First-principles data

Q: What does rMS-RPBEl give for Hf2MoCN2 [Imm2]?
A: The electronic DOS in a window of about ±0.2 eV centered on the Fermi energy is 0.373 states/eV per atom.

Task: estimate the r2SCAN+D3(BJ) result for Pt3S4Te2 [C2/m].
Answer: ΔE$_f$ -0.44 eV atom⁻¹

Task: estimate the MN15 result for tetragonal CaMg$_2$NBi [P4/mmm, No. 123].
Answer: computed lowest direct band-gap energy E$_{dir}$ 1.648 eV

Task: estimate the vdW-DF-C09 result for orthorhombic TiPdCu$_2$ [Pmmn, No. 59] (cell parameters taken from TiPdAu$_2$).
Answer: electronic DOS in a window of about ±0.2 eV centered on the Fermi energy 0.719 states/eV per atom

Task: estimate the PET-MAD-S 1.6+D3(BJ) (machine-learned potential) result for monoclinic ordered In$_{0.2}$Ga$_{0.8}$Sb$_{0.2}$P$_{0.8}$ [Cm, No. 8].
Answer: polycrystalline longitudinal elastic wave velocity v$_l$ 5.164 km/s, polycrystalline transverse sound velocity 2.958 km/s and Debye temperature Θ$_D$ from the average sound velocity 346.8 K

Q: What does r2SCAN meta-GGA give for rocksaline MgMoN$_2$ (shear strain of +6.75% between the [0001] and [11$\bar{2}$0] directions)?
A: The lowest q = 0 optical phonon frequency ν$_{opt}$ (minus sign if imaginary) is 115.8 cm-1, the direction-averaged optical dielectric constant is 11.24 and the zero-frequency electronic refractive index (directional average) is 3.353.

Experiment gives BaO (Fm-3m) at ambient pressure a highest zone-centre phonon of 146 cm⁻¹ (infrared TO mode).
Task: estimate the r2SCAN meta-GGA result for hexagonal barium monoxide (BaO) [P6$_3$/mmc, No. 194] (at a pressure of 2 GPa) (remark: without LO-TO splitting).
Answer: top zone-centre optical mode 269 cm-1

Q: What does PET-OMAD-S (machine-learned potential) give for monoclinic ordered CdGeP$_{0.5}$As$_{1.5}$ [C2, No. 5]?
A: The ΔE$_f$ is -0.06 eV atom⁻¹.

Q: What does HSE06 hybrid DFT give for orthorhombic CdSnPAs [I2$_1$2$_1$2$_1$, No. 24] ((100) in-plane biaxial strain of +1%)?
A: The computed energy band gap is 0.67 eV.

Q: What does r2SCAN meta-GGA give for tetragonal CaPtGaAl$_2$ [I4mm, No. 107]?
A: The ΔE$_f$ is -0.82 eV atom⁻¹.

Task: estimate the r2SCAN+SOC result for rhombohedral Nb$_2$AlC [R3m, No. 160] (remark: doubtful: it includes the strain energy of another functional's geometry).
Answer: ΔE$_f$ -0.62 eV atom⁻¹

Q: What does r2SCAN meta-GGA give for LaAuSe2 [C2/m] (-3% biaxial strain in the (001) plane) (remark: without LO-TO splitting)?
A: The top zone-centre optical mode is 233 cm-1.

Task: estimate the PET-OMat-S (machine-learned potential) result for monoclinic Zr$_5$Mo [C2/m, No. 12] ((001) in-plane biaxial strain of +1.2%).
Answer: total energy per atom referenced to zero strain 2.251 meV per atom and average in-plane stress (tensile positive) 1.361 GPa

Q: What does HSE06 hybrid DFT give for orthorhombic NbWSi [Pnma, No. 62]?
A: The compression modulus is 247 GPa.

Q: What does r2SCAN meta-GGA give for trigonal In$_3$NPAs [P3m1, No. 156]?
A: The computed energy band gap is 0.00 eV.

Task: estimate the DFT (PBEsol) result for orthorhombic IrSi$_2$ [Pnnm, No. 58].
Answer: atomic volume 15.4 Å^3/atom

Q: What does r2SCAN meta-GGA give for rhombohedral InSnO$_2$ [R$\bar{3}$m, No. 166]?
A: The ΔE$_f$ is -1.40 eV atom⁻¹.

Task: estimate the r2SCAN meta-GGA result for SnSiC [P-3m1] (-1.5% uniaxial strain along [1-100]).
Answer: lattice constant a 3.616 Å, length of lattice vector c 9.291 Å, crystallographic density D$_x$ 4.969 g/cc, average nearest-neighbor distance 2.024 Å, shortest C nearest-neighbour distance 1.560 Å and longest C bond length in the first coordination shell 1.560 Å

Q: What does SOGGA give for trigonal MgAgInSn [P3m1, No. 156]?
A: The ΔE$_f$ is -0.04 eV atom⁻¹.

Measurements on AgCNS (C2/c) find a band gap of 3.4 eV (powder, nanostructure, diffuse reflectance).
Q: What does DFT (PBEsol) give for monoclinic AgCNS (shear strain of +1.5% between the [010] and [100] directions)?
A: The computed energy band gap is 2.22 eV.

Experiment gives CdTe (F-43m) a band gap of 1.49 eV (300 K).
Task: estimate the GLLB-SC result for zinc-blende CdTe [F-43m].
Answer: computed lowest direct band-gap energy E$_{dir}$ 1.333 eV

Task: estimate the HSE06 hybrid DFT result for tetragonal SrCdF$_4$ [I4$_1$/a, No. 88].
Answer: computed lowest direct band-gap energy E$_{dir}$ 6.545 eV, reciprocal of the direction-averaged inverse hole effective mass 5.099 mₑ, C11 99.34 GPa, C12 40.24 GPa, C13 17.24 GPa and C33 74.06 GPa

Task: estimate the vdW-DF3-opt2 result for orthorhombic ordered PbSe$_{0.25}$Te$_{0.75}$ [Pmmm, No. 47].
Answer: atomic volume 33.1 Å^3/atom

Q: What does PET-OMat-S (machine-learned potential) give for tetragonal ordered NiAl$_{0.5}$Ga$_{0.5}$ [P4/mmm, No. 123]?
A: The atomic volume is 12.2 Å^3/atom.

Q: What does WC give for monoclinic ordered Al$_{0.5}$Ga$_{0.5}$VO$_4$ [Cm, No. 8] (remark: doubtful)?
A: The reciprocal of the direction-averaged inverse hole effective mass is 3.135 mₑ.

Task: estimate the HSE06 hybrid DFT result for BaPdInZn2 [I4mm].
Answer: lowest q = 0 optical phonon frequency ν$_{opt}$ (minus sign if imaginary) 27.47 cm-1

Task: estimate the DFT (PBEsol) result for monoclinic Pd$_6$AgAu$_3$Sb$_2$ [Cm, No. 8] (remark: without LO-TO splitting).
Answer: top zone-centre optical mode 187 cm-1

Task: estimate the DFT (PBEsol) result for tetragonal YIn$_2$GaN$_4$ [P$\bar{4}$2m, No. 111] (cell parameters taken from YScIn$_2$N$_4$) (remark: doubtful: two programs disagree under PBEsol).
Answer: direction-averaged optical dielectric constant 8.012 and zero-frequency electronic refractive index (directional average) 2.830

Task: estimate the DFT-LDA result for orthorhombic MoPt$_3$ [Pmmn, No. 59] ((100) in-plane biaxial strain of +1.6%).
Answer: atomic volume 15.0 Å^3/atom

Task: estimate the r2SCAN meta-GGA result for hexagonal TaInS$_2$ [P$\bar{6}$m2, No. 187].
Answer: ρ$_{0λ}$ within the basal plane 18.28 10⁻¹⁶ Ω m² and product of resistivity and electron mean free path along the c direction 37.46 10⁻¹⁶ Ω m²

Q: What does PBEsol+DMFT give for La3RuBi [R3m]?
A: The computed energy band gap is 0.00 eV.

Q: What does DFT (PBEsol) give for orthorhombic CaMgSn$_2$O$_6$ [Imm2, No. 44]?
A: The atomic volume is 12.0 Å^3/atom.